{"compound": "C2H4N4", "space_group": "P21/c", "system": "at a pressure of 1.5 GPa", "method": "rVV10", "atomic volume [Å^3/atom]": 9.6, "experiment": "C2H4N4 (P21/c) at ambient pressure: volume 10.71 Å³/atom (200 K, diffraction)"}
{"compound": "YZr3N4", "space_group": "P63/mmc", "method": "PBEsol", "atomic volume [Å^3/atom]": 12.3}
{"compound": "Al1 As3 Ga4 P2", "space_group": "Imm2", "system": "-2.4% biaxial strain parallel to (010)", "method": "PBEsol", "atomic volume [Å^3/atom]": 21.0}
{"compound": "Al4PAsSb2", "space_group": "Amm2", "system": "at 1 GPa", "method": "TPSS", "atomic volume [Å^3/atom]": 25.3}
{"compound": "Cr1 Hf1 N1", "space_group": "P4/nmm", "system": "under uniaxial strain of -1% in the [001] direction", "method": "PBEsol", "atomic volume [Å^3/atom]": 11.5}
{"compound": "Hf1 Mo1 O8 Ti1 Zr1", "space_group": "P222", "system": "under uniaxial strain of +0.8% in the [010] direction", "method": "r2SCAN", "atomic volume [Å^3/atom]": 10.6}
{"compound": "Ni2CuAl", "space_group": "Pmmn", "method": "mBEEF", "atomic volume [Å^3/atom]": 11.1}
{"compound": "S", "space_group": "C2/c", "method": "r2SCAN+D3(BJ)", "atomic volume [Å^3/atom]": 24.5, "experiment": "volume 24.55 Å³/atom (163 K, diffraction)"}
{"compound": "CsInTlBi", "space_group": "R3m", "method": "PBEsol", "atomic volume [Å^3/atom]": 39.3}
{"compound": "Co1 Cr1 Mn14", "space_group": "P4/mmm", "system": "at a pressure of 16 GPa", "method": "PBEsol", "atomic volume [Å^3/atom]": 9.9}
{"compound": "Ag2 S2 Sn1 Te1", "space_group": "Imm2", "method": "PBEsol", "atomic volume [Å^3/atom]": 26.2}
{"compound": "PtTeSe", "space_group": "P-3m1", "method": "rev-vdW-DF2", "atomic volume [Å^3/atom]": 22.8}
{"compound": "Bi1 Ga4 Nb4 Sb3", "space_group": "I4mm", "method": "PBEsol", "atomic volume [Å^3/atom]": 19.1}
{"compound": "ordered Sn0.5Ge0.5Se", "space_group": "Imma", "method": "PET-OMAD-S (machine-learned potential)", "atomic volume [Å^3/atom]": 23.9}
{"compound": "In7P2As4Sb", "space_group": "R3m", "system": "at 6 GPa", "method": "GFN1-xTB (tight binding)", "atomic volume [Å^3/atom]": 26.1}
{"compound": "O6 Ru1 Sr1 Te1", "space_group": "P312", "system": "-1.5% biaxial strain parallel to (0001)", "method": "MACE-MPA-0+D3(BJ) (machine-learned potential)", "atomic volume [Å^3/atom]": 14.2}
{"compound": "O3 Se1", "space_group": "Cmcm", "system": "at a pressure of 1 GPa", "method": "HSE06+D3", "atomic volume [Å^3/atom]": 18.6, "experiment": "O3 Se1 (P-421c) at ambient pressure: volume 15.32 Å³/atom (diffraction)"}
{"compound": "S1 Se2 Te1 Zn4", "space_group": "Cm", "system": "under uniaxial strain of -1.2% in the [010] direction", "method": "r2SCAN", "atomic volume [Å^3/atom]": 23.2}
{"compound": "La2 Pt1", "space_group": "Pnma", "method": "PBEsol", "atomic volume [Å^3/atom]": 27.5}
{"compound": "Al2 Cd2 F2 Ge1 O8 Si1", "space_group": "C2", "system": "under uniaxial strain of -2.4% in the [010] direction", "method": "HSE06", "atomic volume [Å^3/atom]": 10.9}
{"compound": "Cd1 Mg1 O4 Zn2", "space_group": "R3m", "system": "+3% biaxial strain parallel to (11-20)", "method": "LDA", "atomic volume [Å^3/atom]": 12.8}
{"compound": "Pb4 S1 Se2 Te1", "space_group": "F222", "method": "PET-MAD-S 1.6 (machine-learned potential)", "atomic volume [Å^3/atom]": 30.4}
{"compound": "Y3FeIn5", "space_group": "P-62m", "method": "PBEsol", "remark": "not the ground state", "atomic volume [Å^3/atom]": 23.0}
{"compound": "AgCu2PTe4", "space_group": "I-42m", "method": "r2SCAN", "atomic volume [Å^3/atom]": 27.0}
{"compound": "Pb4 S3 Se2 Sn1", "space_group": "I4/mmm", "system": "under uniaxial strain of +1% in the [110] direction", "method": "PET-MAD-S 1.6 (machine-learned potential)", "atomic volume [Å^3/atom]": 27.7}
{"compound": "Au2SnSb2", "space_group": "R-3m", "system": "-3% biaxial strain in the (0001) plane", "method": "HSE06", "atomic volume [Å^3/atom]": 23.7}
{"compound": "Cs2UO2Cl4", "space_group": "C2/m", "system": "+3% biaxial strain in the (010) plane", "method": "r2SCAN", "atomic volume [Å^3/atom]": 30.8, "experiment": "unstrained Cs2UO2Cl4 (C2/m): volume 28.58 Å³/atom (100 K, diffraction)"}
{"compound": "Cu1 Ge4 Lu2 Rh1", "space_group": "Amm2", "system": "under uniaxial strain of -1% in the [010] direction", "method": "MACE-MPA-0 (machine-learned potential)", "atomic volume [Å^3/atom]": 18.3}
{"compound": "As2 Ba1 Zn2", "space_group": "P-3m1", "method": "revTPSS", "atomic volume [Å^3/atom]": 23.7, "experiment": "As2 Ba1 Zn2 (Pnma): volume 23.19 Å³/atom (diffraction)"}
{"compound": "CrB-type ZrSi", "system": "under uniaxial strain of -2% in the [001] direction", "method": "r2SCAN", "atomic volume [Å^3/atom]": 17.5, "experiment": "unstrained ZrSi (Cmcm): volume 17.49 Å³/atom (diffraction)"}
{"compound": "SnCd4S3Se2", "space_group": "R3m", "method": "PBEsol", "atomic volume [Å^3/atom]": 27.5}
{"compound": "Ga1 H5 Sn1", "space_group": "Immm", "method": "PBEsol", "atomic volume [Å^3/atom]": 11.8}